Calculated properties

ZrSiCSn in P3m1
functional: DFT-PBEsol
atomic volume: 18 Å³ per atom

Co$_{7}$Ru in Im-3m
functional: DFT-PBEsol
theoretical density: 9.519 g/cm^3
avg. NN distance r$_{NN}$: 2.441 angstrom
unit-cell edge length a: 5.638 angstrom
mean Co-site bond distance (CN = 8): 2.441 angstrom

RuFe in Cmmm
functional: DFT (LDA)
enthalpy of formation: 0.3 eV per atom

Sn$_{3}$Pb$_{3}$C$_{4}$Ge$_{2}$ in P3m1
functional: r2SCAN+rVV10
enthalpy of formation: 0.9 eV per atom

MnPS$_{3}$ in C2/m, biaxially strained by +3% in the (001) plane
functional: DFT (LDA)
maximum atom-resolved spin moment: 4.050 μB
experiment: unstrained MnPS3 (C2/m): ordered moment = 4.43 μB (for Mn, by neutron diffraction)

Ti$_{3}$Mo$_{3}$Co$_{7}$ in R3m, biaxially strained by +1.5% in the (11-20) plane
functional: EAM (force field)
atomic volume: 14 Å³ per atom

K$_{3}$GaSe$_{3}$ in P2$_{1}$/c, biaxially strained by -3% in the (010) plane
functional: HSE06@PBE
calculated energy band gap: 2.9 eV

Mg$_{3}$SeTe$_{2}$ in Imm2
functional: SevenNet-0 (machine-learned potential)
Voigt–Reuss–Hill shear modulus: 13.05 GPa
polycrystalline Young's modulus (Hill): 35.10 GPa

LiAuO in I4/mmm
functional: MACE-MPA-0+D3(BJ) (machine-learned potential)
lowest zone-centre optic mode frequency (negative when imaginary): 61.00 cm-1

Sn2FeNbO6 in P4/mmm
functional: DFT (LDA)
magnetization M: 0.3 Bohr magnetons per atom

InGaNAs in P3m1
functional: DFT-PBEsol
theoretical density: 6.019 g/cm^3
avg. NN distance r$_{NN}$: 2.132 angstrom
unit-cell edge length a: 3.752 angstrom
unit-cell parameter c: 6.188 angstrom
mean N-site bond distance (CN = 4): 2.174 angstrom

KMnH$_{3}$ in Pm-3m
functional: DFT-PBEsol
theoretical density: 2.933 g/cm^3
avg. NN distance r$_{NN}$: 2.058 angstrom
unit-cell edge length a: 3.802 angstrom
mean Mn-site bond distance (CN = 6): 1.901 angstrom

MnFe$_{2}$Pt$_{3}$Ni$_{6}$ in Pmm2, [001]–[100] shear strain: +3%
functional: DFT-PBE
DOS within ~0.4 eV of E$_{F}$: 0.846 states/eV per atom
spin polarization near E$_{F}$: -33.20 %
maximum atom-resolved spin moment: 3.434 μB

TiO$_{2}$ in P4$_{2}$/nmc
functional: AM05
atomic volume: 10 Å³ per atom
experiment: TiO2 (P42/mnm): volume = 10.38 Å³/atom (diffraction)

SrInSi$_{2}$ in P4/mmm, under 0.5 GPa pressure
functional: revPBE
remark: doubtful
average v$_{F}$: 7.245 10⁵ m/s

Sc$_{2}$Os$_{3}$Co$_{2}$B$_{4}$ in Pbam
functional: DFT-PBE
magnetization M: 0.0 Bohr magnetons per atom

Y$_{2}$InGaO$_{6}$ in P-6m2
functional: DFT (LDA)
directionally averaged hole effective mass (harmonic mean): 1.176 m₀

WP$_{2}$ in C2/m, biaxially strained by -0.5% in the (010) plane
functional: DFT-PBE
DOS within ~0.2 eV of E$_{F}$: 0.266 states/eV per atom

HfO2 in Pca21, +2% uniaxial strain along [100], other dimensions held
functional: HSE06@PBE
calculated energy band gap: 6.3 eV
experiment: unstrained HfO2 (phase not stated): band gap = 5.9 eV

Mn$_{4}$H$_{5}$ in P-42m, with the lattice vectors of Ti$_{4}$H$_{5}$
functional: TPSS
magnetization M: 1.5 Bohr magnetons per atom

defect chalcopyrite CdGa$_{2}$Se$_{4}$
functional: WC
atomic volume: 25 Å³ per atom
experiment: volume = 25.28 Å³/atom (diffraction)

Mg$_{2}$GeSiO$_{6}$ in Cc
functional: RPBE+D3
directionally averaged hole effective mass (harmonic mean): 2.408 m₀

CuTe, free-standing 2D crystal
functional: HSE03
remark: doubtful: this k-mesh is coarse for a metal
vacuum work function: 4.7 eV

Fe2CoNi in P3m1
functional: LAK
remark: doubtful: it includes the strain energy of another functional's geometry
enthalpy of formation: 0.1 eV per atom